DFT results

Calculations on rock-salt MgS with r2SCAN yield a mean atomic volume of 18 A^3/atom. In the lab, MgS (Fm-3m) shows a volume of 17.61 Å³/atom (diffraction). Calculations on ScRhZrRuTe<sub>2</sub> (R3m, rhombohedral) with r2SCAN yield a mean atomic volume of 21 A^3/atom. With r2SCAN, we obtain for La<sub>2</sub>Pd<sub>6</sub>Si (Immm, orthorhombic) a mean atomic volume of 19 A^3/atom. With r2SCAN, we obtain for TiGe3O8 (C2/m) a mean atomic volume of 10 A^3/atom. Calculations on LaCuOSe (P4/nmm, tetragonal) with HSE06 yield a mean atomic volume of 18 A^3/atom. As measured, LaCuOSe (P4/nmm) has a volume of 18.19 Å³/atom (diffraction). With r2SCAN+U, we obtain for CuMo<sub>2</sub>O<sub>6</sub> (Amm2, orthorhombic) a mean atomic volume of 13 A^3/atom. With r2SCAN+rVV10, we obtain for K<sub>7</sub>BaSbTe<sub>3</sub> (Immm, orthorhombic) a mean atomic volume of 45 A^3/atom. Calculations on Ca<sub>7</sub>Bi<sub>2</sub>S<sub>10</sub> (P1, triclinic) with r2SCAN yield a mean atomic volume of 25 A^3/atom. Calculations on In<sub>3</sub>GaSe<sub>3</sub> (Pnnm, orthorhombic) with r2SCAN+rVV10 yield a mean atomic volume of 27 A^3/atom. Calculations on Lu<sub>2</sub>Ti<sub>2</sub>O<sub>5</sub>Se<sub>2</sub> (I4/mmm, tetragonal) with r2SCAN yield a mean atomic volume of 15 A^3/atom. With HSE06, we obtain for Lu<sub>3</sub>GeV<sub>7</sub>WO<sub>24</sub> (P1, triclinic) a mean atomic volume of 12 A^3/atom. Calculations on ScGa<sub>3</sub>Al<sub>2</sub> (P-3m1, trigonal) with r2SCAN yield a mean atomic volume of 17 A^3/atom. With r2SCAN, we obtain for Zn<sub>3</sub>ScN<sub>3</sub> (P-3m1, trigonal) a mean atomic volume of 12 A^3/atom. Calculations on BiIn<sub>2</sub>AsO<sub>6</sub> (R3, rhombohedral) with HSEsol yield a mean atomic volume of 16 A^3/atom. Calculations on Cu<sub>3</sub>AuTiTe<sub>4</sub> (P-43m, cubic) with r2SCANh yield a mean atomic volume of 25 A^3/atom. Calculations on K<sub>3</sub>BiO<sub>3</sub> (P2<sub>1</sub>3, cubic) with r2SCAN yield a mean atomic volume of 21 A^3/atom.